First-principles data

formula & symmetry & functional & E$_{f}$ [eV/atom] & experimental value \\
\hline
manganese nickel platinum antimonide Mn$_{2}$NiPtSb$_{2}$ & R3m & r2SCAN & -0.48 & - \\
Rh$_{2}$O$_{3}$ (rhodium(III) oxide) & R$\bar{3}$c & r2SCAN & -0.89 & Rh2O3 (phase not stated): formation enthalpy = -0.7939 eV/atom (298 K) \\
barium zinc selenide Ba$_{2}$ZnSe$_{3}$ & Pnma & r2SCAN+rVV10 & -1.89 & - \\
Pd-Ag compound PdAg$_{2}$ & P$\bar{3}$m1 & r2SCAN & -0.06 & - \\
CuMg3O4 & Pm-3m & r2SCAN & -2.42 & - \\
Ti$_{5}$Ge$_{2}$Sb$_{2}$ & Cmce & r2SCAN & -0.67 & - \\
silver magnesium tin telluride Ag$_{2}$MgSnTe$_{4}$ & I$\bar{4}$2m & r2SCAN+rVV10 & -0.34 & - \\
niobium iron germanide NbFeGe & P$\bar{6}$2m & r2SCAN & -0.35 & - \\
Bi2GeTe4 & R-3m & r2SCAN+rVV10 & -0.20 & formation enthalpy = -149.8 kJ/mol (powder, 298 K, EMF of concentration cells) \\
barium gadolinium copper oxide Ba$_{4}$GdCu$_{3}$O$_{9}$ & Pm$\bar{3}$n & r2SCAN & -2.24 & - \\
Co-Be compound CoBe$_{3}$ & Fm$\bar{3}$m & r2SCAN & -0.14 & - \\
cesium beryllium scandium selenide CsBeScSe$_{3}$ & Cmcm & r2SCAN & -1.58 & - \\
Mg-Pd-Sn compound MgPd$_{2}$Sn$_{2}$ & P$\bar{3}$m1 & r2SCAN & -0.54 & - \\
Sr4Zn3Si & Pmm2 & r2SCAN & -0.28 & - \\
Os-Sn compound OsSn & P2$_{1}$3 & r2SCAN & 0.46 & - \\
barium yttrium indium oxide Ba$_{6}$Y$_{2}$In$_{4}$O$_{15}$ & P2/c & r2SCAN & -2.66 & - \\